Calculations on the (112̄0) surface plane of wurtzite LiCl (7.9 Å film) with PBE+D3(BJ) yield a VBM depth below vacuum of 7.60 eV.
With PBE, we obtain for the (112̄0) surface plane of α-AlAgO₂ (7.3 Å film) a VBM depth below vacuum of 5.21 eV.
Calculations on the (112̄0) surface plane of trigonal B₂PSb in P3m1 (8.7 Å film) with PBE yield a VBM depth below vacuum of 4.86 eV.
Calculations on the (010) surface plane of orthorhombic Pb₂O₃ in Cmcm (22.2 Å film) with PBEsol yield a VBM depth below vacuum of 5.27 eV.
With PBEsol, we obtain for a sheet of 3R-MoS2 in R3m (2 layers) (remark: doubtful) a VBM depth below vacuum of 5.46 eV. Experiment gives MoS2 (2H monolayer, P63/mmc) an ionisation energy of 6.02 eV (monolayer, UPS).
With PBE, we obtain for the (112̄0) surface plane of rhombohedral NbTaNa₂O₆ in R3̄ (8.2 Å film) a VBM depth below vacuum of 6.53 eV.
With r2SCAN, we obtain for an atomically thin sheet of rhombohedral Sb₂Te₃ in R3̄m (1 layer) a VBM depth below vacuum of 5.02 eV.
Calculations on the (112̄0) surface plane of rhombohedral AlInAsSb in R3m (8.6 Å film) with PBEsol yield a VBM depth below vacuum of 4.94 eV.
With PBEsol, we obtain for the (112̄0) surface plane of trigonal Cd₂SSe in P3m1 (6.4 Å film) a VBM depth below vacuum of 5.91 eV.
With HSE06@PBE, we obtain for the (0001) surface of alpha-quartz SiO2 in P3221 (9.1 Å film) a VBM depth below vacuum of 9.73 eV. In the lab, SiO2 (amorphous) shows an ionisation energy of 9.4 eV.
With PBE, we obtain for the (110) surface plane of GaSb-I (17.6 Å film) a VBM depth below vacuum of 4.48 eV. Measurements on it find an ionisation energy of 4.76 eV (single crystal, (110) face, photoelectric threshold).
Calculations on the (112̄0) surface plane of trigonal AlScIn₂As₄ in P3m1 (10.6 Å film) with PBEsol yield a VBM depth below vacuum of 5.05 eV.
Calculations on an atomically thin sheet of InCl with rSCAN yield a VBM depth below vacuum of 5.51 eV.
With PBE+D3(BJ), we obtain for a sheet of ZrSnS4 in P2/m (2 layers) a VBM depth below vacuum of 6.56 eV.
With PBE, we obtain for the (110) surface plane of rock-salt MgO (15.0 Å film) a VBM depth below vacuum of 4.66 eV. When MgO (Fm-3m) is measured, the ionisation energy is 6.7 eV (MIES).
Calculations on the (100) surface of In2BAlN4 in I-4 (11.4 Å film) with r2SCAN yield a VBM depth below vacuum of 5.24 eV.